First-principles data

DFT-PBE run on orthorhombic Zr3Ta3Pb4 intermetallic (space group Amm2, no. 38) (remark: doubtful) finished: heat of formation = 0.27 eV per atom
PET-MAD-S 1.6 (machine-learned potential) run on monoclinic niobium tantalum carbide (Nb2Ta3C5) (space group C2/m, no. 12) finished: heat of formation = -0.72 eV per atom
MACE-MPA-0 (machine-learned potential) run on westerveldite (iron monoarsenide), ε_biax = -0.8% in the (001) plane finished: mean atomic volume = 13.0 Å^3/atom [observed: unstrained FeAs (Pnma): volume 13.82 Å³/atom (diffraction)]
rSCAN run on rhombohedral ScBN2 (space group R3m, no. 160), with the lattice vectors of InBN2 finished: me* = 1.56 m_e
MACE-MPA-0 (machine-learned potential) run on RuIrAgCu (space group P3m1) finished: heat of formation = 0.20 eV per atom
EAM (force field) run on L12 Cu3Au, ε_biax = -0.8% in the (001) plane finished: E_strain = 0.875 meV/atom, average of the two in-plane principal stresses (tension taken as positive) = -1.381 GPa
DFT-PBE run on orthorhombic tungsten molybdenum nitride (WMoN2) (space group Amm2, no. 38) finished: mean atomic volume = 10.3 Å^3/atom
DFT-r2SCAN run on trigonal AlScBN3 (space group P3m1, no. 156) (remark: doubtful) finished: harmonic mean of the directional hole effective masses = 0.690 m_e
DFT-r2SCAN run on hcp cadmium metal, ε_biax = +2% in the (0001) plane finished: average DOS within approximately ±0.2 eV of the Fermi level = 0.250 states/eV per atom, average of the two in-plane principal stresses (tension taken as positive) = 2.321 GPa
DFT-PBE run on CdSn2Te3 (space group P-3m1) finished: heat of formation = -0.28 eV per atom
PET-OMAD-S (machine-learned potential) run on orthorhombic GeSi2 (space group Imm2, no. 44) (remark: without LO-TO splitting) finished: highest optical phonon frequency at Γ = 475 cm⁻¹
HSE06@PBE run on orthorhombic beryllium zinc hydride (Be2ZnH6) (space group C222, no. 21) finished: calculated bandgap = 6.35 eV
DFT-PBE run on niobium disulphide, nanosheet, uniaxial strain εyy = +1.5%, y in-plane and ⊥ shortest lattice vector finished: calculated bandgap = 0.00 eV
PET-MAD-S 1.6 (machine-learned potential) run on rhombohedral HfSi4CGe4 (space group R3m, no. 160) (remark: without LO-TO splitting) finished: highest optical phonon frequency at Γ = 756 cm⁻¹
PBE+D3(BJ) run on trigonal lanthanum lutetium oxide (space group P3m1, no. 156), under an applied pressure of 16 GPa finished: calculated bandgap = 4.30 eV [observed: LaLuO3 (perovskite, Pnma) at ambient pressure: optical gap 5.6 eV]
vdW-DF-C09 run on cubic aluminum zinc oxide (Al5ZnO8) (space group F-43m, no. 216) finished: calculated bandgap = 0.00 eV
RPBE run on monoclinic SnGeSi4N8 (space group Pm, no. 6) (remark: doubtful: it includes the strain energy of another functional's geometry) finished: heat of formation = -0.36 eV per atom
AM05 run on rhombohedral calcium bismuth tin oxide (CaBi2SnO6) (space group R-3, no. 148), ε_biax = +0.75% in the (0001) plane finished: E_strain = 0.899 meV/atom, average of the two in-plane principal stresses (tension taken as positive) = 1.508 GPa
DFT-PBE run on trigonal SnHfS3Se (space group P3m1, no. 156) finished: me* = 0.44 m_e
SevenNet-l3i5 (machine-learned potential) run on In4P2AsSb (space group R3m) finished: mean atomic volume = 29.8 Å^3/atom
DFT-PBE run on orthorhombic tungsten molybdenum oxide (WMoO6) (space group Amm2, no. 38), under an applied pressure of 6 GPa (remark: doubtful) finished: me* = 0.43 m_e
DFT-PBEsol run on InTi2S4I (space group P4/mmm) finished: calculated bandgap = 0.00 eV
rev-vdW-DF2 run on monoclinic SnGe3O4 (space group Pm, no. 6) finished: average O-site bond length (3 nearest neighbors) = 2.014 Å
GFN1-xTB (tight binding) run on monoclinic tin silicide (SnSi7) (space group Cm, no. 8), uniaxial strain ε = +4.5% along [100] finished: mean atomic volume = 23.4 Å^3/atom